1. MnGa₂SiO₆ in #187: GGA-PBEsol a-axis length 3.153 Å, c-axis length 12.14 Å, theoretical density 5.061 g/cc, average nearest-neighbor distance ⟨dNN⟩ 1.845 Å, d_min(Si–first shell) 1.707 Å, maximum first-shell bond length around silicon 1.820 Å
2. HfCrNbN3 in I4mm: PET-OMat-S (machine-learned potential) E_form -1.06 eV/atom
3. ordered Zr₀.₂₅Ti₀.₇₅N in #221: GGA-PBEsol V/N 10.1 Å³/atom
4. lithium palladium oxide Li₂PdO₂ in #71, (100) plane strained biaxially by +3%, remaining dimensions unchanged: GGA-PBE lowest optical phonon frequency at Γ (imaginary shown as negative) 195.3 cm-1, direction-averaged optical dielectric constant 5.246
5. chalcopyrite CuGaSe2 in I-42d, +0.8% biaxial strain in the (001) plane: GGA-PBEsol V/N 21.8 Å³/atom; vs measured: unstrained CuGaSe2 (I-42d): volume 21.76 Å³/atom (293 K, diffraction)
6. hafnium molybdenum silicide HfMo₂Si₆ in #21: optB86b-vdW (remark: doubtful: the average over energy may be far from the value at the Fermi level itself, and can even change the other way) DOS within ~0.2 eV of EF 0.266 states/eV per atom
7. zirconium platinum sulfide ZrPtS₄ in #10: LDA reciprocal of the direction-averaged inverse hole effective mass 0.491 m_0
8. ordered AgSbS₁.₅Te₁.₅ in #8: vdW-DF2 V/N 33.3 Å³/atom
9. Li2TaNbSe6 in R3: AM05 calculated minimum vertical band gap 0.734 eV
10. body-centered cubic Al: r²SCAN DOS within ~0.2 eV of EF 0.398 states/eV per atom, mean Fermi speed 16.47 10⁵ m/s
11. Ge3Si5 in Cmm2: GW (G0W0 from PBE) calculated minimum vertical band gap 0.814 eV
12. tin silicide SnSi₂ in #8: GGA-PBE (remark: doubtful: it includes the strain energy of another functional's geometry) E_form 0.15 eV/atom
13. vanadium nitride VN in #187, with the lattice vectors of TaN: r2SCAN+rVV10 (remark: doubtful) DOS within ~0.2 eV of EF 0.146 states/eV per atom
14. Tl₃SbTe₃ in #160: GGA-PBE calculated band gap 0.25 eV
15. intermetallic Ru₅Co in #164, biaxial ε∥ = +1.5%, (0001) plane: GGA-PBE strain along the (0001) plane normal -0.831 %
16. gallium arsenide GaAs, shear strain of +4.5% between the [110] and [001] directions: LDA lowest optical phonon frequency at Γ (imaginary shown as negative) 266.3 cm-1